[LDA] AlAs6Ga3In2 in P-4m2 (remark: doubtful: the gap is so narrow that the bands may be crossed or inverted): computed band gap Eg = 0.04 eV
[HSEsol] Cu5Ga in Cmmm: computed band gap Eg = 0.00 eV
[HSE06] AcRb2S4Y in P2/m: computed band gap Eg = 3.43 eV
[GW (G₀W₀@r²SCAN)] Cd5SSe3Te in R3m, at 4 GPa: computed band gap Eg = 1.04 eV
[HSE06] AgLaO2 in P6_3/mmc: computed band gap Eg = 4.24 eV
[DD-RSH-CAM] ditantalum pentoxide in Pmmn: computed band gap Eg = 4.45 eV; vs experiment: Ta2O5 (phase not stated): band gap = 4.0 eV
[HSE06+D3(BJ)] As2SSe2 in R-3m, (0001) in-plane biaxial strain of -2.25%, no out-of-plane cell relaxation: computed band gap Eg = 0.76 eV; vs experiment: unstrained As2SSe2 (amorphous): optical gap = 1.62 eV (298 K, glass; edge at 15% transmission, 0.178 cm thick (absorption about 8 cm-1), optical transmission)
[PBEsol] 2H-elemental silicon, applied [1-100]–[0001] shear of +3%: computed band gap Eg = 0.25 eV; vs experiment: unstrained Si (4-layer polytype, P63/mmc): band gap = 1.2 eV (optical transmission)